Calculated properties

r²SCAN0 gives rhombohedral CsAlS2 (R-3m) a calculated band gap of 3.87 eV. HSE gives monoclinic In2Al3AsSb4 (Cm) (in the Ga2Al3AsSb4 lattice) a calculated band gap of 1.55 eV. vdW-DF-cx predicts that NiN4H6O4 (C2/m) has a calculated band gap of 1.54 eV. r²SCAN predicts that rhombohedral MgLa4Ag2Zn (R-3m) (uniaxially strained by +0.5% along [0001]) has a calculated band gap of 0.00 eV. BLYP predicts that rhombohedral BaBiO3 (remark: doubtful: the cell's symmetry or starting geometry may have kept it from a lower structure) has a calculated band gap of 0.39 eV. HSE gives tetragonal RhPdP (P4/nmm) (in the RhPdAs lattice) a calculated band gap of 0.00 eV. GGA-PBEsol predicts that rhombohedral AcCd2BiO6 (R3) (-2.4% biaxial strain parallel to (0001)) has a calculated band gap of 0.78 eV. WC predicts that ZnSnP14 (Pnma) (-1.5% uniaxial strain along [010]) (remark: doubtful: the k-points may have missed a band edge, or a crossing of bands) has a calculated band gap of 0.72 eV. Measurements on unstrained ZnSnP14 (Pnma) find a band gap of 1.6 eV. mBEEF predicts that Fe7Re6 (R-3m) has a calculated band gap of 0.00 eV. HSEsol gives trigonal In5AlP4As2 (P3m1) (+3% biaxial strain parallel to (11-20)) a calculated band gap of 0.44 eV. r²SCAN predicts that hexagonal ZrGe2 (P6/mmm) has a calculated band gap of 0.00 eV. As measured, ZrGe2 (oC12 (ZrSi2), Cmcm) has a band gap of 0 eV (a metal, no gap). r²SCAN gives Ca2V3O8 (C2/m) (-0.75% biaxial strain in the (001) plane) a calculated band gap of 0.30 eV. PBEsol+SOC predicts that tetragonal NpAu2Ge2 (I4/mmm) (uniaxially strained by +0.75% along [100]) (remark: not the ground state) has a calculated band gap of 0.00 eV. SCAN0 gives orthorhombic SrYCuS2Se (Cmcm) a calculated band gap of 3.03 eV. PBEsol+SOC gives tetragonal Ba3Lu2Se6 (I4/mmm) a calculated band gap of 1.13 eV. r²SCAN+D3(BJ) gives trigonal AlAsSiS (P3m1) (-0.5% biaxial strain parallel to (0001)) a calculated band gap of 1.36 eV. HSE06+D3(BJ) predicts that monoclinic C6H8N2O2 (P2_1/c) ((001) in-plane biaxial strain of +2.4%, no out-of-plane cell relaxation) has a calculated band gap of 3.28 eV. r²SCAN+SOC gives tetragonal LaIr2Zn2 (I4/mmm) (shear strain of +1.8% between the [100] and [001] directions) a calculated band gap of 0.00 eV. HSE gives monoclinic Ba4Ca2SnGeTe8 (C2/m) (shear strain of +3% between the [001] and [010] directions) a calculated band gap of 2.05 eV. revPBE0 predicts that stannite Cu2CdSiTe4 (+1.2% biaxial strain parallel to (110)) has a calculated band gap of 1.86 eV. HSE06+D3 gives tetragonal XeF2 (I4/mmm) (uniaxially strained by +1.5% along [001]) a calculated band gap of 4.79 eV. HSE predicts that triclinic LaNa2BiS4 (P-1) (-3% uniaxial deformation along [001], cell otherwise fixed) has a calculated band gap of 3.17 eV. HSE predicts that L12 Ni3Sn (Pm-3m) (uniaxially strained by +2.4% along [001]) has a calculated band gap of 0.00 eV. Experiment gives unstrained Ni3Sn (P63/mmc) a band gap of 0 eV (a metal, no gap). HSE predicts that cubic Cs2NaYbCl6 (Fm-3m) (+2.4% biaxial strain parallel to (001)) (remark: doubtful: two programs disagree under PBEsol; 4f levels left out) has a calculated band gap of 6.63 eV. When Cs2NaYbCl6 (Fm-3m) is measured, the optical gap is 4.12 eV (nanostructure, UV-vis absorption). rMS-RPBEl gives rhombohedral MnTe2 (R-3m) (-1.6% biaxial strain parallel to (0001)) a calculated band gap of 0.00 eV. BEEF-vdW predicts that monoclinic Ca3Ag2AsP3 (Cm) has a calculated band gap of 0.00 eV. GGA-PBEsol gives TaWS5 (C2/c) a calculated band gap of 0.00 eV. r²SCAN gives CuAl2-type FeSn2 a calculated band gap of 0.00 eV. HSE predicts that PdTe5 (C2/m) (+2% biaxial strain in the (001) plane, other dimensions held) has a calculated band gap of 0.00 eV. sX-LDA gives Al2InAs3 (Cmc21) (+1.5% uniaxial strain along [001]) a calculated band gap of 1.48 eV. GGA-PBEsol predicts that rock-salt VC has a calculated band gap of 0.00 eV. As measured, it has a band gap of 0 eV (NaCl type, a metal, no gap). HSE predicts that tetragonal Cd6LaSc (P4/mmm) (+1.6% biaxial strain parallel to (001)) has a calculated band gap of 0.00 eV.